HSE06 run on orthorhombic Cl3 K1 Sn1 (Pnma, no. 62) finished: computed smallest direct gap = 4.11 eV
HSE06 run on tetragonal Bi2 O4 Te1 Th1 (P4/mmm, no. 123) finished: computed smallest direct gap = 1.27 eV
HSE06 run on CuTaO3 (R-3c) finished: computed smallest direct gap = 2.16 eV; vs observed: band gap 2.23 eV (powder, diffuse reflectance)
HSE06 run on LiNbS2 (R3m) finished: computed smallest direct gap = 1.97 eV
HSE06 run on cubic Li3 O4 V1 (P-43m, no. 215) finished: computed smallest direct gap = 5.55 eV; vs observed: Li3 O4 V1 (Pmn21): optical gap 3.87 eV (single crystal, UV-visible transmission edge)
HSE06 run on orthorhombic As1 K2 Na1 (Cmcm, no. 63) finished: computed smallest direct gap = 0.68 eV, mass per unit volume = 2.13 g cm⁻³, E_hull (compound itself excluded from the hull) = 47 meV/atom
HSE06 run on hexagonal O3 Ra1 Ti1 (P63/mmc, no. 194) finished: computed smallest direct gap = 3.33 eV, mass per unit volume = 6.92 g cm⁻³, E_hull (compound itself excluded from the hull) = 90 meV/atom
HSE06 run on monoclinic Cs1 Nb1 O8 P2 (C2/m, no. 12) finished: computed smallest direct gap = 4.35 eV
HSE06 run on Sn3GeTeS3 (Pmn21) finished: computed smallest direct gap = 1.37 eV
HSE06 run on In2Ta4O11 (R-3c) finished: computed smallest direct gap = 2.11 eV, mass per unit volume = 8.77 g cm⁻³
HSE06 run on tetragonal B1 F6 K1 Na2 (I-4m2, no. 119) finished: computed smallest direct gap = 7.90 eV
HSE06 run on zinc blende SrO (F-43m, no. 216) finished: computed smallest direct gap = 4.77 eV, mass per unit volume = 3.97 g cm⁻³, E_hull (compound itself excluded from the hull) = 171 meV/atom; vs observed: SrO (phase not stated): smallest direct gap 5.79 eV (2 K, at X); SrO (rock-salt, Fm-3m): density 5.1 g/cm³
HSE06 run on brannerite-type ThTi2O6 finished: computed smallest direct gap = 4.95 eV
HSE06 run on rhombohedral Ga1 Lu1 S1 Se1 (R3m, no. 160) finished: computed smallest direct gap = 2.62 eV
HSE06 run on orthorhombic Ba2 I6 Pb1 (Immm, no. 71) finished: computed smallest direct gap = 3.45 eV
r2SCAN+D4 run on trigonal Al2 Cl2 Te4 Zr1 (P-3m1, no. 164) finished: computed smallest direct gap = 0.60 eV
HSE06 run on orthorhombic O3 W1 (Amm2, no. 38) finished: computed smallest direct gap = 3.87 eV; vs observed: O3 W1 (P21/c): smallest direct gap 3.5 eV (direct optical gap, photoelectrochemical)
HSE06 run on monoclinic Hf1 Li2 Na2 Te4 (C2/m, no. 12) finished: computed smallest direct gap = 1.13 eV
r2SCAN run on monoclinic Ca2 O4 Ti1 (P21/c, no. 14) finished: computed smallest direct gap = 2.73 eV
HSE06 run on trigonal Bi1 Cs2 O6 Re1 (P3m1, no. 156) finished: computed smallest direct gap = 4.00 eV
HSE06 run on Ge5Te4Se (R3m) finished: computed smallest direct gap = 1.06 eV
HSE06 run on tetragonal Ba1 F1 Mn1 Sb1 (P4/nmm, no. 129) finished: computed smallest direct gap = 1.54 eV, computed SOC-corrected band gap = 1.45 eV
HSE06 run on monoclinic In2 S1 Se1 (C2, no. 5) finished: computed smallest direct gap = 1.74 eV
HSE06 run on tetragonal Cs1 Na1 Se1 (P4/nmm, no. 129) finished: computed smallest direct gap = 3.23 eV